GeSb2S2Te2 (space group R3m); r2SCAN0; calculated band gap 0.44 eV
TiRh2Ga (space group P4/mmm); DFT (PBEsol); density 9.641 g/cm³; mean distance to the nearest neighbour 2.617 Å; lattice constant a 2.914 Å; lattice constant c 6.558 Å; mean distance from the Ti site to its 12 nearest neighbours 2.749 Å
NbRu3RhAl3 (space group Amm2); r2SCAN meta-GGA; lattice constant a 4.295 Å; lattice constant b 8.536 Å; lattice constant c 6.068 Å; density 8.658 g/cm³; mean distance to the nearest neighbour 2.602 Å
NaRa2O6Br (space group Fm-3m); DFT (PBEsol); mean electron effective mass 0.41 m_e
delta-Ni2Al3 (space group P-3m1); HSE06 hybrid DFT; density of states within about 0.4 eV of the Fermi level 0.212 states/eV per atom; highest zone-centre vibration of the computed cell 380.6 cm⁻¹
GeSi6C (space group R3m), pressure: 15 GPa; r2SCAN meta-GGA; density of states within about 0.2 eV of the Fermi level 0.050 states/eV per atom
TaNbCN (space group P-3m1), at the lattice parameters of TaMoCN; GAM; density of states within about 0.2 eV of the Fermi level 0.499 states/eV per atom
Mg4AuIn (space group I422); PET-OMat-S (machine-learned potential); shear modulus (Hill average) 11.19 GPa; Young's modulus (Hill average) 31.24 GPa; elastic constant C11 56.74 GPa; elastic constant C12 50.78 GPa; elastic constant C13 36.39 GPa; elastic constant C33 89.64 GPa
AlB2-type HfB2, uniaxial strain ∥ [1-100]: -1%; rSCAN; volume 9.8 Å³/atom; vs observed: unstrained HfB2 (P6/mmm): volume = 9.90 Å³/atom (diffraction)
CuGe2As3 (space group Cc), at the lattice parameters of CuSn2As3; DFT (PBEsol) (remark: without LO-TO splitting); highest zone-center phonon frequency 221 cm-1
RbAgMgCl4 (space group I4mm), at the lattice parameters of RbKMgCl4; DFT (PBEsol); lowest optical phonon at the zone centre (negative if imaginary) -76.30 cm⁻¹; mean electronic relative permittivity 3.103; long-wavelength refractive index (mean over directions) 1.762; birefringence (extraordinary less ordinary index) 0.048
ordered Sc0.5In0.5N (space group Pmmn); PET-OMAD-S (machine-learned potential); shear modulus (Hill average) 106.1 GPa; Young's modulus (Hill average) 265.4 GPa; Poisson's ratio (Hill average) 0.250; longitudinal speed of sound in a polycrystal 6.959 km/s; transverse speed of sound in a polycrystal 4.017 km/s; elastic Debye temperature 582.4 K
TaFeRh2 (space group P4/mmm); DFT (PBEsol); bulk modulus 240 GPa
4Hb-TaS2, +0.5% (0001) biaxial strain; r2SCAN+D3(BJ); strain normal to the (0001) plane -0.210 %
InGaN2 (space group I-42d), -1% biaxial strain in the (001) plane; r2SCAN meta-GGA; calculated band gap 0.82 eV; vs observed: In0.5Ga0.5N (alloy, wurtzite, P63mc): band gap = 1.75 eV (film, 295 K, optical absorption)
Ti2CSb (space group R-3m); PET-OMat-S (machine-learned potential); volume 15.4 Å³/atom